DFT results

* Mg4Pd5Au (space group P4/mmm), (110) surface, 9.1 Å film: HSE03 work function 4.1 eV
* CoSe2 (space group C2/m), (100) surface, 8.8 Å film: PBEsol+DMFT largest screened d-shell local moment in the paramagnetic phase 0.437 μ_B, largest instantaneous d-shell magnetic moment 1.440 μ_B, effective mass enhancement 1.735
* FeCo2PdNi4 intermetallic (space group Pmmm, No. 47): r2SCAN near-Fermi-level density of states (DOS, window half-width ≈ 0.4 eV) 0.784 states/eV per atom, degree of spin polarisation around E_F -65.95 %, maximum site-projected spin moment 2.954 μ_B
* MgZrSc5Sn intermetallic (space group Amm2, No. 38): PET-OMat-S (machine-learned potential) bulk modulus B 61 GPa
* Mo2CSi (space group P-6m2, No. 187): r2SCAN unit-cell parameter a 2.978 angstrom, c 6.500 angstrom, mass per unit volume 7.717 g cm⁻³, average nearest-neighbor distance ⟨d_NN⟩ 2.293 angstrom, smallest interatomic separation 2.214 angstrom
* Mg4Zr5 (space group I4/mmm): PBEsol average volume per atom 22 A^3/atom
* scandium zirconium aluminum silicide (Sc2ZrAlSi) (space group P4/mmm, No. 123): r2SCAN bulk modulus B 75 GPa
* RuFeIr3 intermetallic (space group C2/m, No. 12): PBEsol unit-cell parameter a 9.740 angstrom, lattice parameter b 2.694 angstrom, c 10.18 angstrom, mass per unit volume 18.28 g cm⁻³, average nearest-neighbor distance ⟨d_NN⟩ 2.585 angstrom, lattice angle β of the conventional cell 93.59 degrees
* TiAl3 intermetallic (space group R-3m, No. 166), neutral v_Al center (next to 9 Al and 3 Ti), cell size N_atoms = 36: r2SCAN near-Fermi-level density of states (DOS, window half-width ≈ 0.4 eV) 0.560 states/eV per atom
* Heusler NbRu2Al, As_Al center, 1/8 substitution: PET-OMat-S (machine-learned potential) substitution energy 1.7 eV
* indium gallium antimonide (In5Ga3Sb8) (space group P1, No. 1), neutral Ga_In center (site 4 of 5), cell size N_atoms = 32: r2SCAN average outward relaxation of the first-neighbor shell around the defect -0.133 angstrom, largest displacement of a host atom 0.144 angstrom
* calcium niobium nitride (Ca3NbN3) (space group Cmcm, No. 63), C_N center (6-fold site), 1/12 substitution: HSE06 (remark: doubtful) cell spin magnetic moment 0.001 μ_B, maximum site-projected spin moment 0.245 μ_B
* hafnium vanadium tin antimonide (Hf10VSnSb4) (space group C2, No. 5): PBEsol near-Fermi-level density of states (DOS, window half-width ≈ 0.4 eV) 0.804 states/eV per atom
* γ-Si3N4 (space group Fd-3m): HSE06 formation energy -1.0 eV atom⁻¹; vs lab value: formation enthalpy = -776 kJ/mol, or -1.149 eV/atom (powder, oxide melt drop solution calorimetry)
* barium copper antimonide (BaCu2Sb2) (space group P4/nmm, No. 129), (100)-oriented surface, thickness t = 9.3 Å: LDA work function 4.1 eV
* LaYPt2 (space group Amm2), (110) surface, 10.2 Å film: HSE06 work function 3.0 eV